Computed values

DFT-r2SCAN predicts that Ca₇Tl₃N₂ (Cmmm) has a N(EF) with SOC of 0.48 per eV per atom.
GW (G0W0 from r2SCAN) gives RbCu₂VS₄ (Ama2) a calculated minimum direct band gap of 2.09 eV, a spectral weight of the quasiparticle peak at the VBM of 0.70, a spectral weight of the quasiparticle peak at the CBM of 0.68, a calculated fundamental gap including spin–orbit effects of 2.01 eV and a calculated lowest direct bandgap including spin-orbit interaction of 2.08 eV. As measured, it has a band gap of 1.45 eV (optical measurement).
DFT-r2SCAN gives HfNb2Si2 (P4/mbm) a hafnium 5d occupation number per atom of 3.0, a DOS-weighted average of E − EF over occupied Hf 5d states of -2.53 eV, a niobium 4d occupation number per atom of 4.5, a DOS-weighted average of E − EF over occupied Nb 4d states of -2.70 eV, a silicon 3p occupation number per atom of 2.8 and a DOS-weighted average of E − EF over occupied Si 3p states of -4.06 eV.
r2SCAN+rVV10 gives Ba(O2)5 (P4/mcc) an ab-plane hole mass of 3.4 m0 and a hole eff. mass (c direction) of 4.6 m0.
DFT-r2SCAN predicts that Ca₂Au₅Ga₃ (Cmc2₁) has a N(EF) with SOC of 0.37 per eV per atom.
DFT-r2SCAN gives LuPt (Pnma) an ε2^inter(3 eV) of 14 and an ε2^inter(5 eV) of 8.7.
DFT-r2SCAN gives BaSO₃ (Pm) a B0 of 52 GPa.
DFT-HSE06 predicts that Rb₅NdO₄ (Pmmn) (remark: 4f levels left out) has a calculated bandgap of 3.0 eV.